| crystal | space group | system | functional | remark | result | experiment |
|---|---|---|---|---|---|---|
| SSe$_{3}$Ta$_{2}$ | P3m1 | Br substituting for Se ($\mathrm{Br_{Se}}$) (site 3 of 3), substituted fraction x = 1/12 | r2SCAN+D3(BJ) | - | lattice constant a 3.413 Å; lattice constant c 12.69 Å; mean distance from the doped site to its 3 nearest neighbours 2.717 Å; change in volume per atom 0.486 % | - |
| Mg$_{2}$N$_{4}$SiSn | I$\bar{4}$ | - | DFT-PBEsol | - | lattice constant a 4.711 Å; lattice constant c 8.798 Å | - |
| maslovite (BiPtTe) | - | Br substituting for Te ($\mathrm{Br_{Te}}$), substituted fraction x = 1/8 | DFT (r2SCAN) | - | lattice constant a 6.731 Å; mean distance from the doped site to its 4 nearest neighbours 2.891 Å; change in volume per atom 0.306 % | - |
| cubic perovskite barium zirconium oxide | - | Ca substituting for Ba ($\mathrm{Ca_{Ba}}$), substituted fraction x = 1/7 | DFT (LDA) | - | lattice constant a 4.152 Å; change in volume per atom -0.666 % | - |
| CaO$_{2}$Sr | R$\bar{3}$m | P substituting for O ($\mathrm{P_{O}}$), substituted fraction x = 1/14 | DFT (r2SCAN) | - | lattice constant a 3.601 Å; lattice constant c 17.49 Å; mean distance from the doped site to its 6 nearest neighbours 2.760 Å; change in volume per atom 5.332 % | - |
| AsIn$_{2}$N | P3m1 | Si substituting for N ($\mathrm{Si_{N}}$) (site 1 of 2), 12.5% Si doping | DFT-PBE | - | lattice constant a 3.984 Å; lattice constant c 13.31 Å; mean distance from the doped site to its 4 nearest neighbours 2.550 Å; change in volume per atom 3.234 % | - |
| PtSn$_{4}$ | Ccce | Pd substituting for Pt ($\mathrm{Pd_{Pt}}$), 16.7% Pd doping | DFT-PBE | doubtful: differences from other cells or methods may come from unequal k-meshes, smearings or other settings | lattice constant a 6.534 Å; lattice constant b 11.65 Å; lattice constant c 6.518 Å; change in volume per atom 0.335 % | - |
| α-moly disilicide | I4/mmm | - | DFT (LDA) | - | lattice constant a 3.176 Å; lattice constant c 7.782 Å; density 6.436 g/cm³; mean distance to the nearest neighbour 2.572 Å; shortest distance between two atoms 2.566 Å | a = 3.2, c = 7.86 Å (C11b), density 6.3 g/cm³ (C11b) |
| Al$_{3}$In$_{2}$Sb$_{5}$ | Cm | Ga substituting for In ($\mathrm{Ga_{In}}$) (site 1 of 2), substituted fraction x = 1/6 | DFT-PBE | - | lattice constant a 7.791 Å; lattice constant b 4.500 Å; lattice constant c 18.53 Å; mean distance from the doped site to its 4 nearest neighbours 2.685 Å; change in volume per atom -1.314 % | - |
| Mg$_{7}$S$_{6}$Se | Imm2 | - | DFT (r2SCAN) | - | lattice constant a 4.026 Å; lattice constant b 28.20 Å; lattice constant c 5.686 Å | - |
| AlGa$_{2}$Sb$_{3}$ | P3m1 | - | DFT-PBE | - | lattice constant a 4.382 Å; lattice constant c 21.68 Å | - |
| AlInN$_{3}$Sc | P3m1 | - | DFT-PBE | - | lattice constant a 3.143 Å; lattice constant c 15.44 Å | - |
| cadmium thioindate | Ama2 | - | DFT (r2SCAN) | - | lattice constant a 8.076 Å; lattice constant b 8.087 Å; lattice constant c 11.26 Å | - |
| Co$_{2}$FePt | C2/m | Ni substituting for Co ($\mathrm{Ni_{Co}}$), 12.5% Ni doping | DFT (LDA) | - | lattice constant a 8.323 Å; lattice constant b 2.580 Å; lattice constant c 4.398 Å; mean distance from the doped site to its 12 nearest neighbours 2.543 Å; change in volume per atom -0.031 % | - |
| C$_{4}$NbZr$_{3}$ | R$\bar{3}$m | Na substituting for Zr ($\mathrm{Na_{Zr}}$) (site 2 of 2), substituted fraction x = 1/12 | DFT-PBEsol | - | lattice constant a 3.264 Å; lattice constant c 32.05 Å; mean distance from the doped site to its 6 nearest neighbours 2.421 Å; change in volume per atom 0.488 % | - |
| Si$_{6}$Ta$_{2}$Ti | C222 | - | DFT-PBEsol | - | lattice constant a 4.734 Å; lattice constant b 8.228 Å; lattice constant c 6.561 Å; density 7.516 g/cm³; mean distance to the nearest neighbour 2.557 Å; shortest distance between two atoms 2.540 Å | - |
| In5GaN6 | P3m1 | - | DFT (r2SCAN) | - | lattice constant a 3.490 Å; lattice constant c 16.99 Å | - |
| AlAs$_{2}$Ga | Pmn2$_{1}$ | - | DFT (r2SCAN) | - | lattice constant a 4.014 Å; lattice constant b 8.026 Å; lattice constant c 5.666 Å; density 4.487 g/cm³; mean distance to the nearest neighbour 2.453 Å; shortest distance between two atoms 2.453 Å | - |
| disilver sulfide | Cmcm | N substituting for S ($\mathrm{N_{S}}$), -2.4% (001) epitaxial strain, dopant fraction 1/8 | DFT-PBEsol | - | lattice constant a 4.540 Å; lattice constant b 6.779 Å; lattice constant c 7.379 Å; mean distance from the doped site to its 5 nearest neighbours 2.130 Å; change in volume per atom -1.618 % | - |
| Pd2Si | P31m | Al substituting for Si (site 2 of 2), 1 in 9 | DFT (r2SCAN) | - | lattice constant a 6.485 Å; lattice constant c 3.517 Å; mean distance from the doped site to its 9 nearest neighbours 2.520 Å; change in volume per atom 0.567 % | - |
| sodium iron arsenide | P4/nmm | Cu substituting for Fe ($\mathrm{Cu_{Fe}}$), 12.5% Cu doping | DFT-PBEsol | doubtful: the cells may be in different spin or electronic states, so their differences needn't come from the stated change | lattice constant a 3.910 Å; lattice constant c 6.910 Å; change in volume per atom 2.671 % | - |
| tetragonal molybdenum(IV) oxide | - | - | DFT-PBE | - | lattice constant a 4.670 Å; lattice constant c 3.200 Å; density 6.087 g/cm³; mean distance to the nearest neighbour 2.013 Å; shortest distance between two atoms 2.013 Å | a = 4.847, c = 2.814 Å (diffraction); MoO2 (distorted rutile, P21/c): density 6.47 g/cm³ |
| Os | P63/mmc | Ag substituting for Os, under +1.5% of biaxial strain in the (0001) plane, 6.25% Ag | DFT-PBEsol | - | lattice constant a 2.771 Å; lattice constant c 4.301 Å; mean distance from the doped site to its 12 nearest neighbours 2.763 Å; change in volume per atom 0.564 % | - |
| germanium monophosphide | C2/m | - | PBE+D3(BJ) | - | lattice constant a 14.41 Å; lattice constant b 3.689 Å; lattice constant c 8.976 Å; density 4.361 g/cm³; mean distance to the nearest neighbour 2.367 Å; β of the conventional cell 97.29 ° | a = 15.195, b = 3.634, c = 9.194 Å (single crystal, single-crystal X-ray diffraction, on the paper's own axes); GeP (tetragonal high-pressure phase (distorted NaCl), quenched, I4mm): density 4.9 g/cm³ (X-ray density) |
| AlCdInO$_{4}$ | R3m | Sn substituting for Al ($\mathrm{Sn_{Al}}$), substituted fraction x = 1/4 | DFT-PBE | - | lattice constant a 3.399 Å; lattice constant c 27.57 Å; mean distance from the doped site to its 5 nearest neighbours 2.057 Å; change in volume per atom 4.086 % | - |
| GaInSb$_{2}$ | P$\bar{4}$m2 | - | DFT (r2SCAN) | - | lattice constant a 4.493 Å; lattice constant c 12.67 Å | - |
| Zn2Ga3AlO8 | R-3m | - | DFT-PBEsol | - | lattice constant a 5.877 Å; lattice constant c 14.28 Å | - |
| manganese diboride | P6/mmm | Hf substituting for Mn ($\mathrm{Hf_{Mn}}$), substituted fraction x = 1/8 | DFT-PBEsol | - | lattice constant a 2.995 Å; lattice constant c 3.026 Å; mean distance from the doped site to its 12 nearest neighbours 2.354 Å; change in volume per atom 4.711 % | - |
| Au$_{2}$P$_{3}$ | C2/m | - | DFT (r2SCAN) | - | lattice constant a 5.888 Å; lattice constant b 14.44 Å; lattice constant c 4.730 Å; β of the conventional cell 107.6 ° | a = 5.863, b = 14.439, c = 4.674 Å (X-ray diffraction, on the paper's own axes) |
| PtPdGeSi | P21/m | Ga substituting for Ge, 1 in 8 | DFT-PBEsol | - | lattice constant a 5.609 Å; lattice constant b 3.593 Å; lattice constant c 6.096 Å; mean distance from the doped site to its 8 nearest neighbours 2.659 Å; change in volume per atom -0.291 % | - |
| MoF3 | R-3c | W substituting for Mo, 1 in 8 | DFT-PBEsol | - | lattice constant a 5.331 Å; lattice constant c 14.33 Å; mean distance from the doped site to its 6 nearest neighbours 2.026 Å; change in volume per atom 0.155 % | - |
| marcasite-type ruthenium diantimonide | - | Pb substituting for Sb ($\mathrm{Pb_{Sb}}$), substituted fraction x = 1/16 | DFT-PBEsol | - | lattice constant a 5.988 Å; lattice constant b 6.667 Å; lattice constant c 3.182 Å; mean distance from the doped site to its 6 nearest neighbours 2.919 Å; change in volume per atom 0.818 % | - |